First-principles data

Crystal  Symmetry  System  measured  Method  Remark  Result
Ti<sub>2</sub>NiPtGe<sub>2</sub>  P-4m2, No. 115  -  -  vdW-DF-cx  doubtful: it includes the strain energy of another functional's geometry  enthalpy of mixing ΔH<sub>mix</sub> from the F-43m end members TiPtGe and TiNiGe 19.58 meV atom⁻¹
K4ZnNiSe4  C2/m  -  -  LAK  doubtful  directional harmonic mean hole mass ⟨1/m<sub>h</sub>*⟩⁻¹ 0.666 m_e
BAl<sub>3</sub>P<sub>3</sub>Sb  Pmm2, No. 25  -  -  SG4  -  heat of formation -0.08 eV per atom
ZnCu<sub>2</sub>  Fd-3m, No. 227  -  -  hybrid DFT (HSE06)  -  volume per atom 13.5 A^3/atom
CrIr<sub>5</sub>  Cmmm, No. 65  -  -  DFT (r2SCAN)  -  N(E) within ~0.2 eV of E<sub>F</sub> 0.728 states/eV per atom; spin polarization near the Fermi level 22.77 %; largest on-site spin moment 2.341 Bohr magnetons
Ti<sub>2</sub>CAs  R-3m, No. 166  -  -  HSE03  -  N(E) within ~0.2 eV of E<sub>F</sub> 0.486 states/eV per atom; avg. Fermi velocity v<sub>F</sub> 4.333 10⁵ m/s
SiO<sub>2</sub>  Pna2<sub>1</sub>, No. 33  -  SiO2 (low quartz (α-quartz), P3121): formation enthalpy = -910.9 kJ/mol (298 K)  hybrid DFT (HSE06)  doubtful: it includes the strain energy of another functional's geometry  heat of formation -2.98 eV per atom
Cd2Be3S2Te3  R3m  -  -  DFT (r2SCAN)  -  calculated smallest valence-to-conduction band gap at the same k-point 0.597 eV
ZrSnO<sub>4</sub>  P2<sub>1</sub>2<sub>1</sub>2<sub>1</sub>, No. 19  -  -  DFT-PBEsol  -  maximum zone-centre vibrational frequency of the computational cell 740.8 1/cm; enthalpy of mixing ΔH<sub>mix</sub> from the Pbca end members ZrO<sub>2</sub> and SnO<sub>2</sub> 16.85 meV atom⁻¹
SrRuIrSi<sub>2</sub>  I-4m2, No. 119  -  -  hybrid DFT (HSE06)  -  N(E) within ~0.2 eV of E<sub>F</sub> 0.347 states/eV per atom
Al3PAsSb  Cm  at 1.5 GPa  -  DFT (r2SCAN)  -  volume per atom 23.5 A^3/atom
ordered AlAs<sub>0.6</sub>P<sub>0.4</sub>  R3m, No. 160  -  -  hybrid DFT (HSE06)  -  m<sub>e</sub>* 0.31 m_e
K2PtCl6-type Rb<sub>2</sub>PbCl<sub>6</sub>  -  keeping the Rb<sub>2</sub>PoCl<sub>6</sub> lattice  -  DFT (r2SCAN)  -  mean nearest-neighbour (NN) spacing 2.797 Å; average distance from the Pb site to its 6 nearest neighbors 2.544 Å
Sn<sub>6</sub>SiO<sub>8</sub>  F-43m, No. 216  -  -  DFT-PBEsol  -  index of refraction n for 193 nm light 1.534; imaginary refractive index (193 nm) 1.302; n<sub>∞</sub> (orientational average) 2.397; birefringence (n<sub>e</sub> − n<sub>o</sub>) 0.000
KTaO<sub>3</sub>  R-3, No. 148  -  KTaO3 (Pm-3m): volume = 12.69 Å³/atom (298 K, diffraction)  PET-OMAD-S (machine-learned potential)  -  volume per atom 15.1 A^3/atom
A15 V<sub>3</sub>Pt  -  -  -  DFT (LDA)  -  N(E) within ~0.2 eV of E<sub>F</sub> 1.395 states/eV per atom